CoPtO2 delafossite: calculated and measured properties

Highest zone-center phonon (calculated without LO-TO splitting): calculated: PET-OMat-S (machine-learned potential) 696.1 cm⁻¹; r2SCAN+U 745 cm⁻¹; HISS 812.6 cm⁻¹; PET-MAD-S 1.6 (machine-learned potential) 715.4 cm⁻¹; DFT (r2SCAN) 730.6 cm⁻¹; vdW-DF2 638.1 cm⁻¹; DFT (PBEsol) 709.2 cm⁻¹; optB88-vdW 700.5 cm⁻¹; hybrid DFT (HSE06) 776 cm⁻¹; PET-OMAD-S (machine-learned potential) 709.4 cm⁻¹; vdW-DF-C09 705.9 cm⁻¹; CHGNet 0.3.0 (machine-learned potential) 474.4 cm⁻¹ | experiment: 728 cm⁻¹ (delafossite, A1g, highest of Raman-active modes only, Raman scattering)
Resistivity at 300 K: calculated: DFT (r2SCAN) 3.538 μΩ cm; DFT (PBEsol) 3.839 μΩ cm | experiment: 1.82 μΩ cm (in the basal plane, 295 K, ion-beam-patterned bars); 1.8 μΩ cm (delafossite 3R, single crystal, in the basal plane, 295 K, electrical transport); 2.1 μΩ cm (delafossite, single crystal, in the basal plane, 295 K, four-probe a.c. transport)